{"formula": "RbLiH2", "sg": "P4/mmm", "xc": "DFT-PBE", "elastic-constant Debye temperature T_D [K]": 298.8}
{"formula": "NiAgCu4", "sg": "R-3m", "xc": "MACE-MPA-0 (machine-learned potential)", "E_form [eV per atom]": 0.45}
{"formula": "Sn5C3", "sg": "R3m", "case": "at 2 GPa", "xc": "DFT-PBEsol", "V/N [Å3/atom]": 18.0}
{"formula": "NbWMoSi6", "sg": "I4mm", "xc": "DFT-r2SCAN", "D(E) averaged from about 0.2 eV below to about 0.2 eV above E_F [states/eV per atom]": 0.200}
{"formula": "ordered Mg0.5Zn0.5O", "sg": "P4/mmm", "case": "-2.4% strain along [110], no Poisson relaxation", "xc": "GW (G0W0@PBE)", "calculated E_g [eV]": 3.06, "experiment": "Mg0.5Zn0.5O (alloy, P63mc): band gap 4.5 eV (film)"}
{"formula": "ordered Ta0.5Nb0.5N", "sg": "P-6m2", "xc": "DFT (LDA)", "D(E) averaged from about 0.4 eV below to about 0.4 eV above E_F [states/eV per atom]": 0.099}
{"formula": "Mn3Sn", "sg": "P6_3/mmc", "case": "alternating spin-up and spin-down (0001) planes", "xc": "RPBE", "remark": "doubtful: it includes the strain energy of another functional's geometry", "energy referenced to the solution from a ferromagnetic initial guess [meV per Mn atom]": -48.16}
{"formula": "RuPdNiSi6", "sg": "Imm2", "xc": "PET-OMat-S (machine-learned potential)", "G_VRH [GPa]": 22.68, "VRH Young's modulus [GPa]": 64.68, "Voigt-Reuss-Hill Poisson ratio ν_VRH": 0.426, "longitudinal sound velocity v_l (polycrystalline) [km s⁻¹]": 5.690, "polycrystalline shear wave velocity [km s⁻¹]": 2.047, "elastic-constant Debye temperature T_D [K]": 281.9}
{"formula": "SnGeSi2O8", "sg": "Immm", "case": "-2% uniaxial strain along [100]", "xc": "DFT-r2SCAN", "hole conductivity effective mass (directional harmonic mean) [m₀]": 1.345, "strain energy [meV atom⁻¹]": 5.845, "σ (uniaxial, tension positive) [GPa]": -10.04}
{"formula": "cubic cesium antimonide", "case": "uniaxial strain ∥ [110]: -3%", "xc": "PET-OMat-S (machine-learned potential)", "strain energy [meV atom⁻¹]": 0.404, "σ (uniaxial, tension positive) [GPa]": -0.211}
{"formula": "B2NAs", "sg": "P-6m2", "xc": "r²SCAN+rVV10", "V/N [Å3/atom]": 13.5}
{"formula": "KLaSn2O6", "sg": "P4/mmm", "case": "under +4.5% shear between [110] and [001]", "xc": "DFT-r2SCAN", "calculated minimum direct band gap [eV]": 2.769}
{"formula": "W2Mo2SSe7", "sg": "Pm", "case": "+4.5% biaxial strain in the (001) plane, other dimensions held", "xc": "DFT (LDA)", "hole conductivity effective mass (directional harmonic mean) [m₀]": 0.756}
{"formula": "SbI3Cl8", "sg": "P-1", "xc": "HSE06@PBE", "calculated minimum direct band gap [eV]": 1.874}
{"formula": "Re2MoO9", "sg": "P4/mmm", "xc": "DFT-r2SCAN", "V/N [Å3/atom]": 13.4}
{"formula": "WTiO4", "sg": "Pmn21", "case": "+1% biaxial strain in the (001) plane", "xc": "PET-OMAD-S (machine-learned potential)", "V/N [Å3/atom]": 10.8}
{"formula": "ordered Cd0.5Zn0.5Te", "sg": "P3m1", "xc": "DFT-r2SCAN", "CBM effective mass [m₀]": 0.11}
{"formula": "ordered InSb0.5P0.5", "sg": "P-4m2", "case": "constrained to the In2AsP lattice", "xc": "DFT-PBE", "remark": "without LO-TO splitting", "highest optical phonon frequency at Γ [cm-1]": 309}
{"formula": "NaLaZr2O6", "sg": "Fm-3m", "xc": "DFT-PBEsol", "energy per atom referenced to the P4/mmm structure [meV atom⁻¹]": 99.58}
{"formula": "Sr4ZrMn3O12", "sg": "Cmmm", "xc": "PBE+U", "E_form [eV per atom]": -2.76}
{"formula": "Na2AgSbO4", "sg": "P-6m2", "xc": "SevenNet-0 (machine-learned potential)", "E_form [eV per atom]": -1.07}
{"formula": "PdNiGeSi", "sg": "P4mm", "xc": "DFT-PBEsol", "lowest Γ-point phonon frequency excluding acoustic modes (imaginary reported as negative) [cm-1]": 137.5}
{"formula": "CuAgGa2Se4", "sg": "I-4", "xc": "DFT-PBEsol", "E_form [eV per atom]": -0.43}
{"formula": "cubic hafnium oxide", "xc": "DFT-PBEsol", "E_form [eV per atom]": -3.49, "experiment": "HfO2 (monoclinic, P21/c): formation enthalpy -3.953 eV/atom"}
{"formula": "zinc-blende aluminum phosphide", "xc": "GW (G0W0@PBE)", "calculated minimum direct band gap [eV]": 4.129, "experiment": "smallest direct gap 3.58 eV (zincblende, 300 K)"}
{"formula": "magnesium tin nitride", "sg": "R3m", "case": "uniaxial strain ∥ [0001]: +3%", "xc": "DFT (LDA)", "calculated E_g [eV]": 0.00, "experiment": "unstrained MgSnN2 (alloy, Fm-3m): band gap 2.3 eV"}
{"formula": "Al4PAs3", "sg": "I-42m", "xc": "PET-OMat-S (machine-learned potential)", "lowest Γ-point phonon frequency excluding acoustic modes (imaginary reported as negative) [cm-1]": 101.7}
{"formula": "Pb5C4Ge", "sg": "Imm2", "xc": "PET-MAD-S 1.6 (machine-learned potential)", "bulk modulus B_0 [GPa]": 71}
{"formula": "Ag2InGaTe4", "sg": "Ama2", "xc": "DFT-PBE", "distance from Te to its farthest first-shell neighbor [angstrom]": 3.000}
{"formula": "cubic perovskite calcium zirconate", "case": "under 3 GPa", "xc": "DFT (LDA)", "remark": "doubtful", "hole conductivity effective mass (directional harmonic mean) [m₀]": 1.202}
{"formula": "GeTiO3", "sg": "R-3", "xc": "rev-vdW-DF2", "lattice parameter a [angstrom]": 5.011, "cell parameter along the c axis [angstrom]": 19.52, "ρ_calc [g cm⁻³]": 3.955, "⟨d_NN⟩ [angstrom]": 1.927, "shortest center-to-vertex distance in the O coordination polyhedron [angstrom]": 1.915, "distance from O to its farthest first-shell neighbor [angstrom]": 2.020}
{"formula": "Zr2TiMoSe8", "sg": "P2/m", "case": "-4.5% uniaxial strain along [010], other dimensions held", "xc": "PBE+D3(BJ)", "strain energy [meV atom⁻¹]": 17.39, "σ (uniaxial, tension positive) [GPa]": -5.980}